Calculated properties

Calculations on BaMoO3 (P4/mbm) with r²SCAN+U yield a cell volume per atom of 13.6 A^3/atom.

With r2SCAN, we obtain for BaFe2Al9 (P6/mmm) a formation energy per atom of -0.27 eV atom⁻¹.

With PBE, we obtain for CoGa5Y (P4/mmm) a density of 6.74 g/cm^3, a decomposition energy (negative if stable) of -6 meV atom⁻¹, a cohesion energy of 3.65 eV atom⁻¹ and a N(EF) of 0.30 per eV per atom.

With PBE, we obtain for InIrMgPd (F-43m) a formation energy per atom of -0.44 eV atom⁻¹.

Calculations on Li2CaSn (Fm-3m) with r2SCAN yield a net magnetic moment μ of 0.00 Bohr magnetons per atom.

Calculations on Be4MnSc (F-43m) (pair: Mn Sc) with a learned potential, in random cells that it relaxed and DFT didn't yield a MLIP ordering energy (MLIP-relaxed cells, no DFT relaxation) of 60 meV atom⁻¹.

With r2SCAN, we obtain for Mn4ScY (F-43m) a formation energy per atom of -0.10 eV atom⁻¹.

Calculations on FeSi-type GaPt with PBE yield a compression modulus of 165 GPa.

Calculations on BaCaSn (Pnma) (temperature: 300, doping: 20) with scattering in proportion to the density of states in r²SCAN with spin-orbit coupling yield a Seebeck coefficient at 300 K and an electron concentration of 10²⁰ cm⁻³ with a scattering rate proportional to the density of states of -16 uV/K and a Seebeck coefficient α at 300 K for 10²⁰ cm⁻³ hole doping with relaxation time τ ∝ 1/DOS of 146 uV/K.

With r2SCAN, we obtain for LaRhSb (Pnma) a cell volume per atom of 23.5 A^3/atom.

With r2SCAN, we obtain for FePd2 (P-3m1) a maximum local magnetic moment of 3.31 μB, a μ_0M_s of 1.04 T, a magnitude of the spin polarization at the Fermi level of 62 % and an energetic preference for ferromagnetism over the lowest-lying alternative ordering of 6 meV per magnetic atom.

Calculations on BeH4Li2 (R-3) with r2SCAN yield a cell volume per atom of 13.5 A^3/atom. As measured, BeH4Li2 (P21/c) has a volume of 8.76 Å³/atom (293 K, diffraction).

Calculations on O4ScV (P2/c) with r2SCAN yield a net magnetic moment μ of 0.00 Bohr magnetons per atom.

With r2SCAN, we obtain for BaGeO3 (P212121) a net magnetic moment μ of 0.00 Bohr magnetons per atom.

Calculations on CdCu2GeS4 (Cmc21) with HSE06 yield a calculated smallest valence-to-conduction band separation at the same k-point of 1.44 eV. In experiments on CdCu2GeS4 (orthorhombic, Pmn21), the band gap is 2.05 eV.

With HSE06, we obtain for LiN3 (C2/m) a calculated smallest valence-to-conduction band separation at the same k-point of 5.51 eV.